Computed values

* triclinic Na2AsPS4 (P1, #1): GGA-PBEsol static dielectric constant ε0 8.5
* monoclinic SrAgO2 (C2/m, #12), uniaxial strain ε = +1.2% along [001]: r2SCAN+D3(BJ) (remark: doubtful) static dielectric constant ε0 17.6
* 10H-zinc sulphide, -2.4% biaxial (0001) strain at constant perpendicular cell length: GGA-PBEsol static dielectric constant ε0 8.5; vs observed: unstrained ZnS (zincblende, F-43m): static permittivity 8.1
* rhombohedral NaAsSe2 (R3m, #160): GGA-PBEsol static dielectric constant ε0 59.0
* trigonal barium metatantalate (P-31m, #162): r²SCAN static dielectric constant ε0 15.4; vs observed: BaTa2O6 (phase not stated): static permittivity 22 (film)
* tetragonal diindium pentatelluride (I4/m, #87), -4.5% biaxial (001) strain at constant perpendicular cell length: r²SCAN static dielectric constant ε0 22.5
* trigonal LaPtSbO6 (P312, #149), +0.8% equibiaxial strain in (0001): GGA-PBEsol static dielectric constant ε0 14.0
* orthorhombic MgCd3Se2Te2 (Amm2, #38): GGA-PBEsol (remark: doubtful) static dielectric constant ε0 10.6
* MgHgS2 (R-3m), -0.5% biaxial strain in the (0001) plane: r²SCAN static dielectric constant ε0 8.1
* orthorhombic Ga2TaBiO8 (Cmmm, #65): r²SCAN (remark: doubtful) static dielectric constant ε0 24.0
* BiSbO4 (Cm): r²SCAN static dielectric constant ε0 15.4; vs observed: BiSbO4 (C2/c): static permittivity 20.1 (powder, dielectric measurement at 1 MHz)
* rhombohedral Na2ScInBr6 (R3, #146): GGA-PBEsol static dielectric constant ε0 11.1
* orthorhombic Rb3TaSe2Po2 (Fmm2, #42): GGA-PBEsol static dielectric constant ε0 8.3
* monoclinic Sr2Si2As3P (C2, #5): GGA-PBEsol (remark: doubtful) static dielectric constant ε0 18.5
* monoclinic Li2AlRhO4 (P2/m, #10): r²SCAN static dielectric constant ε0 15.1
* β-gallium(III) oxide, +2.4% biaxial (100) strain at constant perpendicular cell length: r²SCAN static dielectric constant ε0 12.0; vs observed: unstrained Ga2O3 (C2/m): static permittivity 10.2 (approximate value)